DFT results

[r2SCAN] Ce2RhIn8 (space group P4/mmm): V/N = 24 Å^3/atom; vs measured: volume 24.25 Å³/atom (298 K, diffraction)
[r2SCAN] KBe2(BO3)F2 (space group R-3c): average Bader volume per K atom = 20.1 Å³, average Bader volume per Be atom = 1.3 Å³, average Bader volume per B atom = 1.7 Å³, average Bader volume per O atom = 15.2 Å³, average Bader volume per F atom = 17.2 Å³
[r2SCAN] Hf3NiAu2Al3 (space group P-62m): average imaginary part of the interband relative permittivity (800–2500 nm) = 39
[r2SCAN+SOC] rock-salt LaN (space group Fm-3m): magnitude of the valence-band spin splitting = 0.00 meV, valence-band spin-splitting strength α_v = 0.00 eV Å, conduction band spin-splitting energy = 0.00 meV, coefficient α of the linear-in-k spin splitting in the conduction band = 0.00 eV Å
[r2SCAN] LiHC2O2 (space group P-1): B_0 = 40 GPa
[r2SCAN] Sc3Au4Zn2 (space group Amm2): N(E_F) with SOC = 0.62 per eV per atom
[r2SCAN] BaNiAl6 (space group P4/mmm): average imaginary part of the interband relative permittivity (800–2500 nm) = 31
[r2SCAN+rVV10] La4BiSb2P (space group P2/m): V/N = 33 Å^3/atom